DFT results

compound, space group, case, functional, result, measured
In4Ga2P3Sb3, No. 8, -, MACE-MPA-0+D3(BJ) (machine-learned potential), lowest Γ-point phonon frequency excluding acoustic modes (imaginary reported as negative) 35.97 cm^-1, -
Rb2SnO2, No. 19, -0.5% (001) biaxial strain, PET-OMat-S+D3(BJ) (machine-learned potential), E_strained − E_unstrained 0.218 meV atom⁻¹; mean in-plane stress σ∥ (positive = tensile) -0.298 GPa, -
ZrNbN2, P-6m2, +2.4% uniaxial strain along [11-20], PET-OMat-S (machine-learned potential), average volume per atom 11.6 Å³ per atom, -
zirconium nitride fluoride, No. 216, -, PBE, lowest Γ-point phonon frequency excluding acoustic modes (imaginary reported as negative) 234.0 cm^-1, -
silica, No. 64, uniaxially strained by +1% along [010], PBEsol, d_max from O to its first coordination shell 1.619 angstrom; average Poisson strain -0.110 %, -
NiFe9, P-6m2, -, MACE-MPA-0 (machine-learned potential), lowest Γ-point phonon frequency excluding acoustic modes (imaginary reported as negative) 29.73 cm^-1, -
rosiaite (lead metaantimonate), -, at 6 GPa, PBE, lowest Γ-point phonon frequency excluding acoustic modes (imaginary reported as negative) 91.03 cm^-1; mean clamped-ion dielectric constant 4.530; directionally averaged long-wavelength refractive index 2.128, "PbSb2O6 (P-31m) at ambient pressure: refractive index = 2.092 (at 589 nm, in the basal plane, immersion in Cargille liquids)"
InAlAs2, P3m1, +2.4% uniaxial strain along [0001], PET-OMAD-S (machine-learned potential), average volume per atom 25.8 Å³ per atom, -